Within r2SCAN+rVV10, vacancy-ordered double perovskite cesium hexaiodohafnate is found to have a magnetic moment of 0.00 μB per atom.

cubic V4GaSe8 was studied in r²SCAN, where its ρ_calc equals 5.67 g/cm3, its energy above the convex hull of competing phases equals 2 meV atom⁻¹, its cohesive energy Ec equals 4.13 eV/atom and its density of states at the Fermi level equals 0.06 per eV per atom.

Zn2Mg2TeS3 in P-4m2 was studied in HSE, where its calculated Eg equals 2.39 eV.

Within r2SCAN+rVV10, AgHg2CdInTeS4 in C2221 is found to have a calculated direct gap Eg^dir of 0.18 eV.

Within the study of adsorption in HSE06+D4 (starting from r2SCAN's structures), the (100) SnMgK2O4 surface in I-4 is found to have a HSE06-D4 Ead of H of 0.21 eV.

Within r2SCAN+U, V2Mo3O12 in C2/c is found to have a volume of 17.2 Å³/atom.

Within an estimate of Ce³⁺'s light (PBEsol ΔSCF and a learned potential's force constants, scaled to measurement), SrCaBN2H in Pnma is found to have an estimated photon energy of 5d → 4f emission from trivalent cerium of 1.92 eV.

Within r²SCAN, ThTeS in P4/nmm is found to have a magnetic moment of 0.00 μB per atom.

the (110) Ru3Ge4As3 surface in Im-3m was studied in r²SCAN (remark: on (110), next to Ru), where its H2 dissociated-state energy with the fragments next to each other (r2SCAN meta-GGA) equals -0.25 eV.

Within r²SCAN, the (201) L10 HgPt surface is found to have a surface energy σ of 0.90 J m⁻².

Within r2SCAN+rVV10, HfY2S5 in Pnma is found to have a K0 of 95 GPa.

A neutral Ca vacancy in CaAl2Te4 in I422 was studied in r²SCAN, where its M_tot(with vacancy) − M_tot(pristine) equals 0.00 μB.